{"formula": "zincblende ScN", "xc": "GGA-PBEsol", "average volume per atom [A^3/atom]": 14.2, "measured": "ScN (Fm-3m): volume 10.94 Å³/atom (diffraction)"}
{"formula": "tetragonal LiZn", "sg": "P4/mmm, tetragonal", "xc": "GGA-PBE", "average volume per atom [A^3/atom]": 14.9, "measured": "LiZn (Fd-3m): volume 15.14 Å³/atom (diffraction)"}
{"formula": "tetragonal Pb₂RuZrO₆", "sg": "I4/m, tetragonal", "case": "at the lattice parameters of Pb₂RuTiO₆", "xc": "RPBE", "theoretical E_gap [eV]": 0.00}
{"formula": "orthorhombic Mn₂Co₂N", "sg": "Cmmm, orthorhombic", "xc": "GGA-PBE", "near-Fermi-level density of states (DOS, window half-width ≈ 0.2 eV) [states/eV per atom]": 0.707, "largest single-site spin moment (m_max) [μ_B]": 2.550}
{"formula": "ZrMo3N4", "sg": "P-6m2", "case": "P3m1 order with 6% unlike pairs", "xc": "GGA-PBEsol", "aggregate shear-wave velocity VS [km s⁻¹]": 4.964, "Debye temperature derived from elastic moduli [K]": 752.8}
{"formula": "orthorhombic ordered AlP₀.₇₅As₀.₂₅", "sg": "Amm2, orthorhombic", "case": "-1% (001) biaxial strain", "xc": "HSE06@PBE", "remark": "doubtful: the step to a band edge, which was taken from another method's bands, may not hold here", "theoretical E_gap [eV]": 1.96}
{"formula": "Ba2PbSn3O9", "sg": "P4/mmm", "case": "at 10 GPa", "xc": "GGA-PBE", "remark": "doubtful", "directionally averaged hole effective mass (harmonic mean) [mₑ]": 1.436}
{"formula": "orthorhombic ZrSi₂O₆", "sg": "C222, orthorhombic", "case": "+1.2% (001) biaxial strain", "xc": "PBE0@PBE", "theoretical E_gap [eV]": 7.53}